Computed values

Within PET-MAD-S 1.6 (machine-learned potential), YScGaN3 (P3m1) is found to have a VRH shear modulus G of 82.92 GPa, a Young's modulus (Voigt–Reuss–Hill average) of 216.8 GPa, a C11 of 345.9 GPa, a C12 of 135.2 GPa, a C13 of 87.23 GPa and a C33 of 375.8 GPa.

Within DFT (PBEsol), wurtzite cadmium telluride (P6_3mc, hexagonal) (pressurized to 1.5 GPa) is found to have a VRH shear modulus G of 12.89 GPa, a Young's modulus (Voigt–Reuss–Hill average) of 35.53 GPa, a C11 of 66.36 GPa, a C12 of 41.96 GPa and a C13 of 35.38 GPa. In experiments on CdTe (F-43m) at ambient pressure, the shear modulus is 14.2 GPa. In experiments on CdTe (cubic, F-43m) at ambient pressure, the Young's modulus is 36.52 GPa.

Within PET-OMAD-S (machine-learned potential), Bi2Mg2Ca (P-3m1, trigonal) (pressurized to 4 GPa) is found to have a VRH shear modulus G of 27.06 GPa, a Young's modulus (Voigt–Reuss–Hill average) of 69.16 GPa, a C11 of 89.84 GPa, a C12 of 37.60 GPa, a C13 of 34.94 GPa and a C33 of 75.11 GPa.

Within DFT (PBEsol), ordered Mg0.5Zn0.5Se (P-4m2, tetragonal) is found to have a VRH shear modulus G of 19.83 GPa, a Young's modulus (Voigt–Reuss–Hill average) of 53.17 GPa, a C11 of 90.30 GPa, a C12 of 28.78 GPa and a C13 of 47.12 GPa.

Within DFT (PBEsol), cubic strontium fluoride (Fm-3m, cubic) is found to have a VRH shear modulus G of 34.44 GPa, a Young's modulus (Voigt–Reuss–Hill average) of 89.37 GPa, a C11 of 125.5 GPa, a C12 of 47.58 GPa and a C44 of 31.73 GPa. In experiments on it, the shear modulus is 34.5 GPa, the Young's modulus is 88 GPa (298 K), the C11 is 125 GPa (single crystal, 298 K, adiabatic), the C12 is 43.05 GPa (fluorite, single crystal, 300 K, ultrasonic) and the C44 is 31.28 GPa (fluorite, single crystal, 300 K, ultrasonic).

Within PET-OMAD-S (machine-learned potential), Al3P2N (Cmc2_1, orthorhombic) is found to have a VRH shear modulus G of 52.94 GPa, a Young's modulus (Voigt–Reuss–Hill average) of 136.9 GPa, a maximum zone-centre vibrational frequency of the computational cell of 623.6 cm^-1, a mixing enthalpy with respect to P63mc AlN and P63mc AlP of 95.23 meV atom⁻¹, a Poisson's ratio (Voigt–Reuss–Hill average) of 0.293 and a HV (empirical estimate) of 7.994 GPa.

Hf3ScN4 (Pm-3m) was studied in DFT (PBEsol), where its VRH shear modulus G equals 182.2 GPa, its Young's modulus (Voigt–Reuss–Hill average) equals 448.2 GPa, its maximum zone-centre vibrational frequency of the computational cell equals 520.1 cm^-1, its mixing enthalpy with respect to Fm-3m HfN and Fm-3m ScN equals -54.23 meV atom⁻¹, its Poisson's ratio (Voigt–Reuss–Hill average) equals 0.230 and its longitudinal sound speed in the polycrystalline material equals 6.650 km s⁻¹.

Within PET-OMAD-S (machine-learned potential), rock-salt rubidium fluoride is found to have a VRH shear modulus G of 14.91 GPa, a Young's modulus (Voigt–Reuss–Hill average) of 38.10 GPa, a C11 of 58.90 GPa, a C12 of 13.38 GPa, a C44 of 11.16 GPa and a maximum zone-centre vibrational frequency of the computational cell of 181.5 cm^-1. Measurements on it find a shear modulus of 12.7 GPa (single crystal, Voigt-Reuss-Hill average of single-crystal constants), a Young's modulus of 33.35 GPa (NaCl structure, polycrystal, 298 K, Voigt-Reuss-Hill average of single-crystal constants, from single-crystal elastic constants), a C11 of 57 GPa (rock salt, single crystal), a C12 of 12.5 GPa (rock salt, single crystal) and a C44 of 9.1 GPa (rock salt, single crystal).